Simulation summary

Mn2AlCr3S8 [R-3m, No. 166] by Boltzmann equation in r2SCAN -> fractional contribution of intermode tunnelling to κph at T = 300 K from the phonon Boltzmann equation in r2SCAN 1.70 %, average phonon linewidth-to-frequency ratio at 300 K from the Boltzmann transport equation with r2SCAN 0.66 %
CuPt-ordered GaAlAs2 [R3m] by Boltzmann equation in r2SCAN+rVV10 -> fractional contribution of intermode tunnelling to κph at T = 300 K from the phonon Boltzmann equation in r2SCAN 0.15 %, lattice thermal conductivity anisotropy ratio κ_max/κ_min at 300 K (BTE, r2SCAN) 1.17, r2SCAN BTE phonon thermal conductivity κph in the direction of poorest heat conduction at 300 K 39.65 W m-1 K-1, average phonon linewidth-to-frequency ratio at 300 K from the Boltzmann transport equation with r2SCAN 0.33 %, average κ_lat (r2SCAN+vdW, 300 K) 44.0 W m-1 K-1; vs lab value: Al0.5Ga0.5As (alloy, F-43m): thermal conductivity 11 W/(m K) (alloy)
ZrSnO3 [R-3, No. 148] by Boltzmann equation in r2SCAN+rVV10 -> fractional contribution of intermode tunnelling to κph at T = 300 K from the phonon Boltzmann equation in r2SCAN 1.86 %, average phonon linewidth-to-frequency ratio at 300 K from the Boltzmann transport equation with r2SCAN 2.10 %, isotropic average of the lattice thermal conductivity tensor at 300 K (Boltzmann transport, r2SCAN meta-GGA) 10.84 W m-1 K-1
zinc-blende BeS by Boltzmann equation in r2SCAN -> fractional contribution of intermode tunnelling to κph at T = 300 K from the phonon Boltzmann equation in r2SCAN 0.50 %, lattice thermal conductivity anisotropy ratio κ_max/κ_min at 300 K (BTE, r2SCAN) 1.00, r2SCAN BTE phonon thermal conductivity κph in the direction of poorest heat conduction at 300 K 149.93 W m-1 K-1, average phonon linewidth-to-frequency ratio at 300 K from the Boltzmann transport equation with r2SCAN 0.31 %, isotropic average of the lattice thermal conductivity tensor at 300 K (Boltzmann transport, r2SCAN meta-GGA) 149.93 W m-1 K-1, average lattice thermal conductivity at 300 K for a grain size of 20 nm (r2SCAN) 21.38 W m-1 K-1
LaSiTe3 [P21/c] by Boltzmann equation in r2SCAN -> fractional contribution of intermode tunnelling to κph at T = 300 K from the phonon Boltzmann equation in r2SCAN 16.86 %, lattice thermal conductivity anisotropy ratio κ_max/κ_min at 300 K (BTE, r2SCAN) 1.41, r2SCAN BTE phonon thermal conductivity κph in the direction of poorest heat conduction at 300 K 0.70 W m-1 K-1, average phonon linewidth-to-frequency ratio at 300 K from the Boltzmann transport equation with r2SCAN 2.01 %, isotropic average of the lattice thermal conductivity at 300 K at the r2SCAN level 0.80 W m-1 K-1
Zn3BeS4 [R3m, No. 160] by Boltzmann equation in r2SCAN+rVV10 -> fractional contribution of intermode tunnelling to κph at T = 300 K from the phonon Boltzmann equation in r2SCAN 1.70 %, lattice thermal conductivity anisotropy ratio κ_max/κ_min at 300 K (BTE, r2SCAN) 1.18, r2SCAN BTE phonon thermal conductivity κph in the direction of poorest heat conduction at 300 K 18.02 W m-1 K-1, average phonon linewidth-to-frequency ratio at 300 K from the Boltzmann transport equation with r2SCAN 0.99 %, isotropic average of the lattice thermal conductivity tensor at 300 K (Boltzmann transport, r2SCAN meta-GGA) 20.17 W m-1 K-1
MgSnO3 [R3c] by Boltzmann equation in r2SCAN -> fractional contribution of intermode tunnelling to κph at T = 300 K from the phonon Boltzmann equation in r2SCAN 1.48 %, lattice thermal conductivity anisotropy ratio κ_max/κ_min at 300 K (BTE, r2SCAN) 1.24, r2SCAN BTE phonon thermal conductivity κph in the direction of poorest heat conduction at 300 K 16.54 W m-1 K-1, average phonon linewidth-to-frequency ratio at 300 K from the Boltzmann transport equation with r2SCAN 1.02 %, isotropic average of the lattice thermal conductivity at 300 K at the r2SCAN level 17.86 W m-1 K-1; vs lab value: MgSnO3 (phase not stated): thermal conductivity 0.0761 W/(cm K) (317.3 K, bulk density 5.18 g/cm3, water absorption 0.26%)
beta-LiGaO2 by Boltzmann equation in r2SCAN -> fractional contribution of intermode tunnelling to κph at T = 300 K from the phonon Boltzmann equation in r2SCAN 1.00 %, lattice thermal conductivity anisotropy ratio κ_max/κ_min at 300 K (BTE, r2SCAN) 1.16, r2SCAN BTE phonon thermal conductivity κph in the direction of poorest heat conduction at 300 K 20.14 W m-1 K-1, average phonon linewidth-to-frequency ratio at 300 K from the Boltzmann transport equation with r2SCAN 0.90 %, isotropic average of the lattice thermal conductivity at 300 K at the r2SCAN level 21.8 W m-1 K-1; vs lab value: thermal conductivity 17 W/(m K) (single crystal, 295 K, 3-omega)
MgZn2Te3 [Imm2, No. 44] by Boltzmann equation in r2SCAN+rVV10 -> fractional contribution of intermode tunnelling to κph at T = 300 K from the phonon Boltzmann equation in r2SCAN 0.65 %, lattice thermal conductivity anisotropy ratio κ_max/κ_min at 300 K (BTE, r2SCAN) 1.11, r2SCAN BTE phonon thermal conductivity κph in the direction of poorest heat conduction at 300 K 12.90 W m-1 K-1, average phonon linewidth-to-frequency ratio at 300 K from the Boltzmann transport equation with r2SCAN 1.06 %, average κ_lat (r2SCAN+vdW, 300 K) 13.4 W m-1 K-1
MgAl2SiN4 [I-42m, No. 121] by Boltzmann equation in r2SCAN -> fractional contribution of intermode tunnelling to κph at T = 300 K from the phonon Boltzmann equation in r2SCAN 0.15 %, lattice thermal conductivity anisotropy ratio κ_max/κ_min at 300 K (BTE, r2SCAN) 1.06, minimum over directions of the r2SCAN lattice thermal conductivity (LTC) at 300 K 119 W m-1 K-1, average phonon linewidth-to-frequency ratio at 300 K from the Boltzmann transport equation with r2SCAN 0.23 %, isotropic average of the lattice thermal conductivity tensor at 300 K (Boltzmann transport, r2SCAN meta-GGA) 123.64 W m-1 K-1
Na2Ca2TeO6 [C2/m] by Boltzmann equation in r2SCAN -> fractional contribution of intermode tunnelling to κph at T = 300 K from the phonon Boltzmann equation in r2SCAN 5.41 %, lattice thermal conductivity anisotropy ratio κ_max/κ_min at 300 K (BTE, r2SCAN) 2.50, r2SCAN BTE phonon thermal conductivity κph in the direction of poorest heat conduction at 300 K 2.79 W m-1 K-1, average phonon linewidth-to-frequency ratio at 300 K from the Boltzmann transport equation with r2SCAN 3.21 %, isotropic average of the lattice thermal conductivity tensor at 300 K (Boltzmann transport, r2SCAN meta-GGA) 5.20 W m-1 K-1, average lattice thermal conductivity at 300 K for a grain size of 20 nm (r2SCAN) 2.23 W m-1 K-1
Zn4Se3S [R3m, No. 160] by Boltzmann equation in r2SCAN+rVV10 -> fractional contribution of intermode tunnelling to κph at T = 300 K from the phonon Boltzmann equation in r2SCAN 1.63 %, lattice thermal conductivity anisotropy ratio κ_max/κ_min at 300 K (BTE, r2SCAN) 1.12, r2SCAN BTE phonon thermal conductivity κph in the direction of poorest heat conduction at 300 K 14.90 W m-1 K-1, average phonon linewidth-to-frequency ratio at 300 K from the Boltzmann transport equation with r2SCAN 1.40 %, isotropic average of the lattice thermal conductivity tensor at 300 K (Boltzmann transport, r2SCAN meta-GGA) 16.08 W m-1 K-1
zinc-blende AlAs [F-43m] by Boltzmann equation in r2SCAN+rVV10 -> fractional contribution of intermode tunnelling to κph at T = 300 K from the phonon Boltzmann equation in r2SCAN 0.33 %, lattice thermal conductivity anisotropy ratio κ_max/κ_min at 300 K (BTE, r2SCAN) 1.00, r2SCAN BTE phonon thermal conductivity κph in the direction of poorest heat conduction at 300 K 100.20 W m-1 K-1, average phonon linewidth-to-frequency ratio at 300 K from the Boltzmann transport equation with r2SCAN 0.26 %, isotropic average of the lattice thermal conductivity tensor at 300 K (Boltzmann transport, r2SCAN meta-GGA) 100.20 W m-1 K-1; vs lab value: thermal conductivity 84 W/(m K) (bulk, approximate value)
SrSbO2Cl [Cmcm, No. 63] by Boltzmann equation in r2SCAN+rVV10 -> fractional contribution of intermode tunnelling to κph at T = 300 K from the phonon Boltzmann equation in r2SCAN 3.12 %, lattice thermal conductivity anisotropy ratio κ_max/κ_min at 300 K (BTE, r2SCAN) 4.32, r2SCAN BTE phonon thermal conductivity κph in the direction of poorest heat conduction at 300 K 2.23 W m-1 K-1, average phonon linewidth-to-frequency ratio at 300 K from the Boltzmann transport equation with r2SCAN 2.04 %, isotropic average of the lattice thermal conductivity tensor at 300 K (Boltzmann transport, r2SCAN meta-GGA) 5.28 W m-1 K-1
Cr4GeSe8 [F-43m, No. 216] by Boltzmann equation in r2SCAN -> fractional contribution of intermode tunnelling to κph at T = 300 K from the phonon Boltzmann equation in r2SCAN 1.70 %, average phonon linewidth-to-frequency ratio at 300 K from the Boltzmann transport equation with r2SCAN 0.88 %
GeSeS [P2_1/c, No. 14] by Boltzmann equation in r2SCAN+rVV10 -> fractional contribution of intermode tunnelling to κph at T = 300 K from the phonon Boltzmann equation in r2SCAN 2.70 %, lattice thermal conductivity anisotropy ratio κ_max/κ_min at 300 K (BTE, r2SCAN) 3.71, r2SCAN BTE phonon thermal conductivity κph in the direction of poorest heat conduction at 300 K 1.11 W m-1 K-1, average phonon linewidth-to-frequency ratio at 300 K from the Boltzmann transport equation with r2SCAN 1.04 %, isotropic average of the lattice thermal conductivity tensor at 300 K (Boltzmann transport, r2SCAN meta-GGA) 2.50 W m-1 K-1
wurtzite-derived Mg2PN3 by Boltzmann equation in r2SCAN -> fractional contribution of intermode tunnelling to κph at T = 300 K from the phonon Boltzmann equation in r2SCAN 1.45 %, lattice thermal conductivity anisotropy ratio κ_max/κ_min at 300 K (BTE, r2SCAN) 1.43, r2SCAN BTE phonon thermal conductivity κph in the direction of poorest heat conduction at 300 K 22.40 W m-1 K-1, average phonon linewidth-to-frequency ratio at 300 K from the Boltzmann transport equation with r2SCAN 0.90 %, isotropic average of the lattice thermal conductivity at 300 K at the r2SCAN level 27.8 W m-1 K-1
TiGeO4 [Cmmm, No. 65] by Boltzmann equation in r2SCAN -> fractional contribution of intermode tunnelling to κph at T = 300 K from the phonon Boltzmann equation in r2SCAN 2.54 %, lattice thermal conductivity anisotropy ratio κ_max/κ_min at 300 K (BTE, r2SCAN) 2.14, minimum over directions of the r2SCAN lattice thermal conductivity (LTC) at 300 K 12.87 W m-1 K-1, average phonon linewidth-to-frequency ratio at 300 K from the Boltzmann transport equation with r2SCAN 2.34 %, isotropic average of the lattice thermal conductivity tensor at 300 K (Boltzmann transport, r2SCAN meta-GGA) 19.00 W m-1 K-1
SrCaGe [Pnma, No. 62] by Boltzmann equation in r2SCAN -> fractional contribution of intermode tunnelling to κph at T = 300 K from the phonon Boltzmann equation in r2SCAN 7.61 %, lattice thermal conductivity anisotropy ratio κ_max/κ_min at 300 K (BTE, r2SCAN) 1.11, r2SCAN BTE phonon thermal conductivity κph in the direction of poorest heat conduction at 300 K 1.71 W m-1 K-1, average phonon linewidth-to-frequency ratio at 300 K from the Boltzmann transport equation with r2SCAN 1.53 %, isotropic average of the lattice thermal conductivity at 300 K at the r2SCAN level 1.8 W m-1 K-1
Y6TeO12 [R-3, No. 148] by Boltzmann equation in r2SCAN -> fractional contribution of intermode tunnelling to κph at T = 300 K from the phonon Boltzmann equation in r2SCAN 6.61 %, lattice thermal conductivity anisotropy ratio κ_max/κ_min at 300 K (BTE, r2SCAN) 1.30, r2SCAN BTE phonon thermal conductivity κph in the direction of poorest heat conduction at 300 K 5.83 W m-1 K-1, average phonon linewidth-to-frequency ratio at 300 K from the Boltzmann transport equation with r2SCAN 1.65 %, isotropic average of the lattice thermal conductivity tensor at 300 K (Boltzmann transport, r2SCAN meta-GGA) 6.41 W m-1 K-1
Cs2CaSe2 [Ibam, No. 72] by Boltzmann equation in r2SCAN+rVV10 -> fractional contribution of intermode tunnelling to κph at T = 300 K from the phonon Boltzmann equation in r2SCAN 17.50 %, lattice thermal conductivity anisotropy ratio κ_max/κ_min at 300 K (BTE, r2SCAN) 2.31, r2SCAN BTE phonon thermal conductivity κph in the direction of poorest heat conduction at 300 K 0.36 W m-1 K-1, average phonon linewidth-to-frequency ratio at 300 K from the Boltzmann transport equation with r2SCAN 5.66 %, average κ_lat (r2SCAN+vdW, 300 K) 0.575 W m-1 K-1
LuYO2(O2) [Cm, No. 8] by Boltzmann equation in r2SCAN -> fractional contribution of intermode tunnelling to κph at T = 300 K from the phonon Boltzmann equation in r2SCAN 1.01 %, lattice thermal conductivity anisotropy ratio κ_max/κ_min at 300 K (BTE, r2SCAN) 1.43, r2SCAN BTE phonon thermal conductivity κph in the direction of poorest heat conduction at 300 K 12.52 W m-1 K-1, average phonon linewidth-to-frequency ratio at 300 K from the Boltzmann transport equation with r2SCAN 1.21 %, isotropic average of the lattice thermal conductivity at 300 K at the r2SCAN level 15.7 W m-1 K-1
antiperovskite Sr3BiN by Boltzmann equation in r2SCAN -> fractional contribution of intermode tunnelling to κph at T = 300 K from the phonon Boltzmann equation in r2SCAN 8.16 %, lattice thermal conductivity anisotropy ratio κ_max/κ_min at 300 K (BTE, r2SCAN) 1.00, r2SCAN BTE phonon thermal conductivity κph in the direction of poorest heat conduction at 300 K 2.87 W m-1 K-1, average phonon linewidth-to-frequency ratio at 300 K from the Boltzmann transport equation with r2SCAN 3.33 %, isotropic average of the lattice thermal conductivity tensor at 300 K (Boltzmann transport, r2SCAN meta-GGA) 2.87 W m-1 K-1, average lattice thermal conductivity at 300 K for a grain size of 50 nm (r2SCAN) 2.2 W m-1 K-1
LiGd2RuO6 [P2_1/c, No. 14] by Boltzmann equation in r2SCAN -> fractional contribution of intermode tunnelling to κph at T = 300 K from the phonon Boltzmann equation in r2SCAN 10.11 %, r2SCAN average phonon linewidth-to-frequency ratio at 300 K 3.1 %
Zr3SnO8 [P-43m, No. 215] by Boltzmann equation in r2SCAN -> fractional contribution of intermode tunnelling to κph at T = 300 K from the phonon Boltzmann equation in r2SCAN 16.07 %, lattice thermal conductivity anisotropy ratio κ_max/κ_min at 300 K (BTE, r2SCAN) 1.00, r2SCAN BTE phonon thermal conductivity κph in the direction of poorest heat conduction at 300 K 4.17 W m-1 K-1, r2SCAN average phonon linewidth-to-frequency ratio at 300 K 3.5 %, isotropic average of the lattice thermal conductivity at 300 K at the r2SCAN level 4.17 W m-1 K-1
tetradymite Bi2Te2S by Boltzmann equation in r2SCAN+D4 -> fractional contribution of intermode tunnelling to κph at T = 300 K from the phonon Boltzmann equation in r2SCAN 5.90 %, isotropic average of the lattice thermal conductivity tensor at 300 K (Boltzmann transport, r2SCAN meta-GGA) 1.94 W m-1 K-1, average phonon linewidth-to-frequency ratio at 300 K from the Boltzmann transport equation with r2SCAN 3.18 %, r2SCAN BTE phonon thermal conductivity κph in the direction of poorest heat conduction at 300 K 0.70 W m-1 K-1, lattice thermal conductivity anisotropy ratio κ_max/κ_min at 300 K (BTE, r2SCAN) 3.69
BaAu2S2 [I41/amd] by Boltzmann equation in r2SCAN+rVV10 -> fractional contribution of intermode tunnelling to κph at T = 300 K from the phonon Boltzmann equation in r2SCAN 9.81 %, lattice thermal conductivity anisotropy ratio κ_max/κ_min at 300 K (BTE, r2SCAN) 1.91, r2SCAN BTE phonon thermal conductivity κph in the direction of poorest heat conduction at 300 K 0.93 W m-1 K-1, average phonon linewidth-to-frequency ratio at 300 K from the Boltzmann transport equation with r2SCAN 2.19 %, isotropic average of the lattice thermal conductivity tensor at 300 K (Boltzmann transport, r2SCAN meta-GGA) 1.50 W m-1 K-1
LiBiSi2O6 [C2/c, No. 15] by Boltzmann equation in r2SCAN -> fractional contribution of intermode tunnelling to κph at T = 300 K from the phonon Boltzmann equation in r2SCAN 23.15 %, lattice thermal conductivity anisotropy ratio κ_max/κ_min at 300 K (BTE, r2SCAN) 2.20, minimum over directions of the r2SCAN lattice thermal conductivity (LTC) at 300 K 1.52 W m-1 K-1, average phonon linewidth-to-frequency ratio at 300 K from the Boltzmann transport equation with r2SCAN 4.82 %, isotropic average of the lattice thermal conductivity tensor at 300 K (Boltzmann transport, r2SCAN meta-GGA) 2.28 W m-1 K-1
GdAlO3 perovskite [Pnma] by Boltzmann equation in r2SCAN -> fractional contribution of intermode tunnelling to κph at T = 300 K from the phonon Boltzmann equation in r2SCAN 7.00 %, average phonon linewidth-to-frequency ratio at 300 K from the Boltzmann transport equation with r2SCAN 1.80 %
ZnAlON [Pmc2_1, No. 26] by Boltzmann equation in r2SCAN -> fractional contribution of intermode tunnelling to κph at T = 300 K from the phonon Boltzmann equation in r2SCAN 0.42 %, lattice thermal conductivity anisotropy ratio κ_max/κ_min at 300 K (BTE, r2SCAN) 1.58, r2SCAN BTE phonon thermal conductivity κph in the direction of poorest heat conduction at 300 K 25.59 W m-1 K-1, average phonon linewidth-to-frequency ratio at 300 K from the Boltzmann transport equation with r2SCAN 0.96 %, isotropic average of the lattice thermal conductivity tensor at 300 K (Boltzmann transport, r2SCAN meta-GGA) 31.22 W m-1 K-1
SrHfP2 [R-3m, No. 166] by Boltzmann equation in r2SCAN -> fractional contribution of intermode tunnelling to κph at T = 300 K from the phonon Boltzmann equation in r2SCAN 0.91 %, average phonon linewidth-to-frequency ratio at 300 K from the Boltzmann transport equation with r2SCAN 0.98 %
Tb2ZrSe5 [Pnma, No. 62] by Boltzmann equation in r2SCAN -> fractional contribution of intermode tunnelling to κph at T = 300 K from the phonon Boltzmann equation in r2SCAN 13.33 %, lattice thermal conductivity anisotropy ratio κ_max/κ_min at 300 K (BTE, r2SCAN) 1.30, r2SCAN BTE phonon thermal conductivity κph in the direction of poorest heat conduction at 300 K 1.49 W m-1 K-1, average phonon linewidth-to-frequency ratio at 300 K from the Boltzmann transport equation with r2SCAN 1.56 %, isotropic average of the lattice thermal conductivity at 300 K at the r2SCAN level 1.78 W m-1 K-1